KTlBr2 [P-3m1] by PW91 → harmonic mean of the directional hole effective masses 1.065 m_e
HfW2Si6 [C222] by PET-OMAD-S (machine-learned potential) → volume per atom 14.0 Å3/atom
MgS [P6₃mc, #186], -1% (0001) biaxial strain by PBE+D3(BJ) → volume per atom 22.0 Å3/atom; vs measured: unstrained MgS (Fm-3m): volume = 17.61 Å³/atom (diffraction)
Cd6SSe2Te3 [P3m1] by rev-vdW-DF2 (remark: doubtful: the gap is so narrow that the bands may be crossed or inverted) → calculated VBM–CBM gap 0.09 eV